crystal & space group & case & experiment & theory & remark & result \\
\hline
GaIn3N4 & I-42m, no. 121 & +1% equibiaxial strain in (001) & - & r2SCAN meta-GGA & - & energy relative to the unstrained cell 1.319 meV/atom; mean in-plane stress, positive in tension 1.547 GPa \\
Al5P4Sb & I-4, no. 82 & - & - & PET-OMat-S (machine-learned potential) & without LO-TO splitting & highest zone-center phonon 416 cm-1 \\
In4AuCo & P4/mmm, no. 123 & - & - & r²SCAN+rVV10 & - & density of states within about 0.2 eV of the Fermi level 0.554 states/eV per atom \\
SnAu4Sb & C2/m, no. 12 & - & - & r2SCAN meta-GGA & - & density of states within about 0.2 eV of the Fermi level 0.398 states/eV per atom; Drude plasma energy (mean over directions) 7.723 eV; resistivity times mean free path, ρλ (mean over directions) 9.696 10⁻¹⁶ Ω m² \\
GaNiTi & P-62m, no. 189 & - & volume = 14.08 Å³/atom (diffraction) & SG4 & - & volume 13 Å³/atom \\
GaAl4As5 & Imm2 & - & - & DFT (PBEsol) & - & volume 23 Å³/atom \\
Ni2TaSi2 & I4/mmm, no. 139 & - & - & r2SCAN meta-GGA & - & formation energy -0.5 eV/atom \\
SiGe & R-3m, no. 166 & - & Si0.5Ge0.5 (alloy, amorphous): optical gap = 1.43 eV (film, hydrogenated a-Si,Ge:H, about 50 at.% Ge, magnetron sputtered, Tauc plot) & WC & - & calculated band gap 0.3 eV \\
Zn2SrO3 & Immm, no. 71 & -1.5% equibiaxial strain in (001) & - & optB86b-vdW & - & calculated band gap 1.3 eV \\
CuLiAuPSe4 & I-4, no. 82 & under uniaxial strain of +0.5% in the [001] direction & - & r2SCAN meta-GGA & - & energy relative to the unstrained cell 0.049 meV/atom; uniaxial stress, positive in tension 0.138 GPa \\
LaAgOSe & P4/nmm & +2% uniaxial strain along [001], other dimensions held & - & r2SCAN meta-GGA & - & static dielectric constant 24 \\
TaAsP & P-1, no. 2 & - & - & r2SCAN meta-GGA & - & lattice constant a 3.341 Å; lattice constant b 4.841 Å; lattice constant c 7.002 Å; density 9.299 g/cm³; mean distance to the nearest neighbour 2.540 Å; mean distance from Ta to its 11 nearest neighbours 2.798 Å \\
Ca6Se3S2 & C2/m, no. 12 & - & - & MACE-MPA-0 (machine-learned potential) & without LO-TO splitting & highest zone-center phonon 206 cm-1 \\
ullmannite-type IrSbSe & - & - & - & N12 & - & volume 19 Å³/atom \\
SnSiO4 & Cmmm, no. 65 & -4.5% equibiaxial strain in (001) & - & r2SCAN meta-GGA & - & energy relative to the unstrained cell 65.56 meV/atom; mean in-plane stress, positive in tension -24.57 GPa \\
RhScLaSi2 & I-4m2, no. 119 & - & - & PET-MAD-S 1.6 (machine-learned potential) & - & bulk modulus 93 GPa \\
TlAu5 & Cmmm, no. 65 & - & - & HSE06 hybrid DFT & - & formation energy 0.0 eV/atom \\
epsilon-SnAg3 & Pmmn, no. 59 & -2% equibiaxial strain in (001) & - & MACE-MPA-0 (machine-learned potential) & - & lowest optical phonon at the zone centre (negative if imaginary) 47.27 cm⁻¹ \\
Cu3Ni4 & R3, no. 146 & - & - & SevenNet-0 (machine-learned potential) & - & elastic constant C44 52.16 GPa; Poisson's ratio (Hill average) 0.358; longitudinal speed of sound in a polycrystal 5.403 km/s; transverse speed of sound in a polycrystal 2.539 km/s; elastic Debye temperature 380.5 K \\
MgS & P63mc & started as P63mc & MgS (Fm-3m): highest zone-centre phonon = 240 cm⁻¹ (infrared spectroscopy) & PET-OMAD-S (machine-learned potential) & without LO-TO splitting & highest zone-center phonon 403 cm-1 \\
Zn2Rb2PAs & P-6m2, no. 187 & - & - & vdW-DF3-opt1 & - & volume 26 Å³/atom \\
Ga4C3 & R-3m, no. 166 & +1.6% (0001) biaxial strain, out-of-plane dimension fixed & - & PET-OMat-S (machine-learned potential) & - & energy relative to the unstrained cell 7.166 meV/atom; mean in-plane stress, positive in tension 5.400 GPa \\
Ga2AlN2As & P3m1 & on the lattice of Ga2AlN2P & - & PET-MAD-S 1.6 (machine-learned potential) & without LO-TO splitting & highest zone-center phonon 756 cm-1 \\
LuKTe2 & R-3m, no. 166 & - & - & r2SCAN meta-GGA & - & calculated band gap 1.7 eV \\